Calculated properties

Compound	Space group	System	Functional	Remark	Result	measured
CoAgAl2	P4/mmm	-	GGA-PBE	-	net magnetic moment 0.1 μB per atom	-
MoSeO6	Pmn21	on the lattice of MoTeO6	rev-vdW-DF2	-	mean distance to the nearest neighbour 1.758 Å; mean distance from the Se site to its 5 nearest neighbours 1.931 Å	-
Sn3In	Pm-3m	-	GGA-PBE	doubtful	density of states within about 0.2 eV of the Fermi level 0.692 states/eV per atom; mean Fermi velocity 7.179 10⁵ m/s	-
GaAlSe3	Imma	-	PET-OMat-S (machine-learned potential)	-	volume 22 Å³ per atom	-
BaAlGaO3Cl2	P-62c	-	GGA-PBEsol	-	hole mass (harmonic mean over directions) 0.882 m_e	-
YScAl2N4	Cmmm	at 8 GPa	GGA-PBE	-	volume 11 Å³ per atom	-
SiO2	I4_1/amd	+3% biaxial strain in the (100) plane	revPBE	-	volume 9 Å³ per atom	unstrained SiO2 (P3221): volume 12.56 Å³/atom (diffraction)
ZrTiSi4	F222	+0.8% biaxial strain in the (010) plane	optB86b-vdW	-	density of states within about 0.2 eV of the Fermi level 0.363 states/eV per atom; energy relative to the unstrained cell 2.212 meV/atom; mean in-plane stress, positive in tension 2.960 GPa	-
Hf2GeSiO8	I-4	+1% biaxial strain in the (100) plane	GGA-PBE	-	volume 10 Å³ per atom	-
monoclinic ZrO2	P21/c	+2% uniaxial strain along [010], other dimensions held	GGA-PBEsol	-	mean distance to the nearest neighbour 2.103 Å; shortest distance from O to its first shell of neighbours 2.071 Å; longest distance from O to its first shell of neighbours 2.292 Å	-
BaCaTi2O6	Fm-3m	-	GGA-PBEsol	-	calculated band gap 1.8 eV	-
ordered PbS0.875Se0.125	P2/m	-0.75% biaxial strain in the (001) plane	MACE-MPA-0 (machine-learned potential)	-	volume 27 Å³ per atom	-
chalcopyrite CuInS2	I-42d	-2% biaxial strain in the (001) plane	PET-MAD-S 1.6 (machine-learned potential)	-	volume 21 Å³ per atom	unstrained CuInS2 (I-42d): volume 21.22 Å³/atom (diffraction)
Mg3CTe	Pm-3m	+0.8% biaxial strain in the (001) plane	PBE0@PBE	-	calculated smallest direct gap 2.022 eV	-
HgBa2Ca2Zn3O8	P4/mmm	+1.6% uniaxial strain along [100], other dimensions held	GGA-PBEsol	-	mean distance to the nearest neighbour 2.142 Å; shortest distance from Hg to its first shell of neighbours 2.000 Å; longest distance from Hg to its first shell of neighbours 2.000 Å	-
NaNbN2	R-3m	+1% biaxial strain in the (0001) plane	SCAN	-	mean electron effective mass 0.62 electron masses	-